Calculated properties

cobalt monoaluminide in R3̄m, (112̄0) surface plane, 5.4 Å thick film by DFT-PBEsol => workfunction 4.2 eV
rock-salt ZrN in Fm-3m, (110) surface, 8.1 Å film by DFT-PBEsol => workfunction 2.4 eV; vs lab value: ZrN (Fm-3m): work function = 3.9 eV
NiAs-type chromium monoantimonide in P6₃/mmc, (112̄0) surface plane, 6.0 Å thick film by DFT-PBEsol => workfunction 4.4 eV
Pd₂GeSi in P2₁/m, (001) surface plane, 12.6 Å thick film by DFT-PBE => workfunction 4.5 eV
Hf3Co2Ge3 in Cmcm, (001) surface, 6.6 Å film by DFT-PBEsol => workfunction 4.6 eV
LaSe, (001) film, about 9 Å thick, with Lu for the outermost La by DFT-PBE => workfunction 3.1 eV
PbCdTe2, neutral Te-on-Cd antisite in a sheet, 36-atom cell by DFT-PBE (remark: doubtful) => workfunction 2.7 eV
HfWTe8 in P422, (100) surface, 19.4 Å film by DFT-PBEsol => workfunction 4.9 eV
Mn₃Pt in P6₃/mmc, (0001) surface plane, 7.9 Å thick film by DFT (LDA) (remark: doubtful) => workfunction 5.6 eV
ZrMoN2 in P-6m2, (11-20) surface, 6.0 Å film by DFT-PBE => workfunction 3.6 eV
HfTiC2 in R-3m, (11-20) surface, 6.3 Å film by DFT (LDA) => workfunction 3.7 eV
CoWP in Pnma, (010) surface, 5.6 Å film by DFT (LDA) => workfunction 5.0 eV
TiMoS4 in Pm, sheet, 1 layer by PBE+D3(BJ) => workfunction 6.1 eV
BaSrCa8 in P4/m, (110) surface, 12.4 Å film by DFT (LDA) => workfunction 1.6 eV
wolfram, (111) surface plane, 10.0 Å thick film by r²SCAN+rVV10 => workfunction 4.4 eV; vs lab value: work function = 4.38 eV (single crystal, (111) face, Richardson plot slope, thermionic emission)
Ni₂AuSn in Cmcm, (001) surface plane, 6.5 Å thick film by DFT-PBE => workfunction 4.7 eV
PdNiGeSi in P21, (001) surface, 5.6 Å film by DFT-r2SCAN => workfunction 4.7 eV
LaFeSi in P4/nmm, (101) surface plane, 10.5 Å thick film by DFT-PBE (remark: doubtful) => workfunction 3.9 eV; vs lab value: LaFeSi (P4/nmm): work function = 3.2 eV (powder)
HfTa₂Ge₂Si₄, (001) slab, thickness t ≈ 13 Å (ordered-cell indices), Ti substitution at the outermost Si sites by DFT (LDA) => workfunction 4.4 eV
FePtNi in P3m1, (112̄0) surface plane, 5.3 Å thick film by DFT (LDA) => workfunction 4.7 eV
ullmannite (nickel antimonide sulfide), (001) surface plane, 11.7 Å thick film by DFT-PBEsol => workfunction 4.7 eV
CoZn in P6̄m2, (112̄0) surface plane, 7.7 Å thick film by DFT-PBEsol => workfunction 4.4 eV
In₂Ga in I4/mmm, (001) surface plane, 12.6 Å thick film by DFT-PBE => workfunction 4.1 eV
CsCl-type ruthenium monosilicide, (110) surface plane, 12.4 Å thick film by DFT-PBE => workfunction 5.1 eV